DFT results

Experiment gives KSnSb (P63mc) a volume of 35.89 Å³/atom (diffraction). With r²SCAN, we obtain for KSnSb (space group P3m1) a V/N of 36.9 Å³ per atom. With LDA, we obtain for HfTiNi3W (space group R3m, no. 160) (remark: doubtful: it includes the strain energy of another functional's geometry) an E_mix (ref. HfTiNi4 and HfTiW4, both F-43m) of 99.53 meV/atom. Calculations on Nb11Fe (space group Immm, no. 71) with HSE06 yield a DOS within ~0.4 eV of EF of 0.887 states/eV per atom. Calculations on CdZn4S4Se (space group Imm2, no. 44) with PBEsol yield a polycrystalline transverse sound velocity of 2.498 km s⁻¹ and a Debye temperature (elastic) of 302.7 K. Calculations on In2AlN2Sb (space group P3m1, no. 156) with PBEsol yield a V/N of 18.6 Å³ per atom. Calculations on GaAl2BP4 (space group Amm2, no. 38) with r²SCAN yield an enthalpy of formation of -0.43 eV per atom. In the lab, SF6 (C2/m) at ambient pressure shows a volume of 12.64 Å³/atom (diffraction). With PBEsol+D3(BJ), we obtain for bcc SF6 (at 4 GPa) a V/N of 11.2 Å³ per atom. With HSE06, we obtain for CdZn4Se5 (space group R3m, no. 160) ((0001) biaxial strain, ε = -1.5%) (remark: without LO-TO splitting) a highest Γ-point phonon frequency of 244 cm-1. Calculations on GdInO3 (space group R-3c, no. 167) with LDA+U yield a highest spin moment of any atom of 6.866 μB. Calculations on Lu2TeS (space group R3m, no. 160) with r²SCAN yield an enthalpy of formation of -1.74 eV per atom. Calculations on TiTaGe (space group P4/nmm, no. 129) with HSE06 yield an enthalpy of formation of -0.51 eV per atom. With DD-r2SCANH, we obtain for Sr2Ca4TeSe5 (space group C2) (+2.25% shear strain between [100] and [010]) a calculated VBM–CBM gap of 3.46 eV. With SOGGA11, we obtain for Mg2ZrIn (space group P4/mmm, no. 123) an incompressibility of 57 GPa. Calculations on Cd2La2Sb2N (space group I4/mmm, no. 139) with mBEEF yield a calculated VBM–CBM gap of 0.00 eV. With PBEsol, we obtain for YLu2ScO6 (space group P1, no. 1) a GH of 70.16 GPa, an isotropic Young's modulus in the Voigt–Reuss–Hill (VRH) scheme of 183.8 GPa, a Poisson's ratio (Voigt–Reuss–Hill average) of 0.310, a polycrystalline longitudinal sound velocity of 5.961 km s⁻¹ and a polycrystalline transverse sound velocity of 3.127 km s⁻¹. Calculations on Ba2CaSnS4 (space group P2/m, no. 10) with DD-r2SCANH yield a calculated VBM–CBM gap of 2.61 eV. Calculations on SnS2 (space group Fd-3m, no. 227) with HSE06 yield a V/N of 23.6 Å³ per atom. With r²SCAN, we obtain for LaSc2Si3 (space group P4/mmm, no. 123) (cell parameters taken from LaSc2Al3) a DOS within ~0.2 eV of EF of 0.818 states/eV per atom, an intraband plasma frequency ωp (isotropic average) of 3.693 eV, a Drude plasma frequency for light polarized in the basal plane of 3.979 eV, an intraband plasma frequency ωp (E ∥ c) of 3.041 eV, an orientation-averaged ρλ product of 15.03 10⁻¹⁶ Ω m² and an ab-plane ρ × λ of 12.99 10⁻¹⁶ Ω m². With AM05, we obtain for C2Si3 (space group R3m) a DOS within ~0.2 eV of EF of 0.143 states/eV per atom. Calculations on CsZnSb (space group R3m, no. 160) with r²SCAN yield a conduction-band effective mass of 0.38 m₀. With PBEsol, we obtain for YCu2Al3 (space group P6/mmm) a DOS within ~0.2 eV of EF of 0.262 states/eV per atom. As measured, FeCo2Ge (Fm-3m) has a saturation moment per atom of 1.48 μB (Heusler). With PBEsol, we obtain for L21 FeCo2Ge a magnetic moment of 1.35 μ_B/atom. Calculations on Ta5MoN6 (space group Imm2) with LAK yield an enthalpy of formation of -1.14 eV per atom. With optPBE-vdW, we obtain for black P (+4.5% shear, axes [100] and [001]) a strain-induced change in total energy of 6.776 meV/atom and a shear stress component of 2.324 GPa. Calculations on SrTeF6 (space group C2/m, no. 12) with SevenNet-l3i5 (machine-learned potential) (remark: doubtful) yield a GH of 16.92 GPa, an isotropic Young's modulus in the Voigt–Reuss–Hill (VRH) scheme of 44.48 GPa, a Poisson's ratio (Voigt–Reuss–Hill average) of 0.315, a polycrystalline longitudinal sound velocity of 4.625 km s⁻¹, a polycrystalline transverse sound velocity of 2.405 km s⁻¹ and a Debye temperature (elastic) of 280.3 K. Calculations on Ag3UO4 (space group I4/mmm) with r²SCAN yield a magnetic moment of 0.12 μ_B/atom. Calculations on KAuSe2O8 (space group P-1, no. 2) with HSE06 yield a calculated minimum vertical band gap of 3.900 eV. Calculations on TaZr3Mo3Al (space group R3, no. 146) with r²SCAN yield a ρ of 8.724 g/cc, a ⟨dNN⟩ of 2.678 Å, a unit cell dimension a of 7.459 Å, a unit-cell parameter c of 9.120 Å and an avg. NN distance at the Zr site (14 neighbors) of 3.070 Å. With PBEsol, we obtain for CaNiSn2Ge (space group I4mm, no. 107) an enthalpy of formation of -0.45 eV per atom. Calculations on YInSTe (space group R3m, no. 160) with MACE-MPA-0 (machine-learned potential) yield a minimum optical phonon frequency ω_min at the Γ point (imaginary modes negative) of 52.52 cm-1. Calculations on Mg2Pt4Pd2B (space group I4/mmm, no. 139) with PBEsol yield a minimum optical phonon frequency ω_min at the Γ point (imaginary modes negative) of 59.79 cm-1, a phonon-induced electrical resistivity parallel to the basal plane at 300 K of 15.38 μΩ·cm, a phonon-limited resistivity along the c axis at 300 K of 16.94 μΩ·cm, a λe-ph of 0.172 and an electron mean free path (EMFP) at 300 K of 13.27 nm. Calculations on CaLaAuCu (space group P3m1, no. 156) with HSE06 (remark: without LO-TO splitting) yield a highest Γ-point phonon frequency of 215 cm-1.